wolframite-type TaGaO4 by r2SCAN, of the electrons alone, at long wavelengths → refractive index 2.151, Δn 0.108
Pt3HgSe2 (R-3m) by r2SCAN+D4 → ΔHf -0.10 eV/atom
HgPt5Si (P4/mmm) by r2SCAN meta-GGA → theoretical energy band gap 0.00 eV
GaRuReTi (F-43m) by r2SCAN meta-GGA → average C_abs/V of a small sphere in water (λ = 700–1350 nm) 7.1 μm² per μm³, average C_abs/V of a small sphere in water (λ = 400–700 nm) 7.3 μm² per μm³
Rh2InH2 (I4/mmm) by r2SCAN meta-GGA → ΔHf -0.05 eV/atom
YLiK2F6 (Fm-3m) by HSE06 hybrid DFT → theoretical minimum direct band gap 8.99 eV, mass per unit volume 3.17 g/cm3, ΔE vs. competing phases 52 meV/atom
SnKCl3 (P-31m) by r2SCAN+rVV10 → ΔHf -1.55 eV/atom
Zn12Y (I4/mmm) by r2SCAN+rVV10 → cell volume per atom 14.9 Å3/atom; vs experimental value: volume 15.73 Å³/atom (diffraction)
Cs2Mg4In2P3 (I4/mmm) by r2SCAN+rVV10 → cell volume per atom 29.3 Å3/atom
Au3Ba (P6/mmm), element: Au by r2SCAN, with a core hole → average Au 4f7/2 binding energy (core-hole method) 84.40 eV, site-to-site spread in Au 4f7/2 binding energy (max − min) 0.00 eV
Cd2Pd2K (I4/mmm) by r2SCAN meta-GGA → net spin moment 0.00 μB/atom
Tl4OF2 (C2/m) by HSE06 hybrid DFT → theoretical energy band gap 1.58 eV
ZrLuF7 (P2_1) by r2SCAN meta-GGA → cell volume per atom 15.0 Å3/atom
LaRu2P2 (I4/mmm) by r2SCAN meta-GGA → net spin moment 0.00 μB/atom
K2NiF4-type Rb2ZnF4 (I4/mmm) by r2SCAN+rVV10 → net spin moment 0.00 μB/atom
Al2GeI2 (I-4m2), temperature: 300, bands: hse06, carriers: holes, doping: 19 by r2SCAN's bands fitted to HSE06's (with spin-orbit coupling) → HSE06 band gap of the underlying bands, including spin–orbit coupling 2.04 eV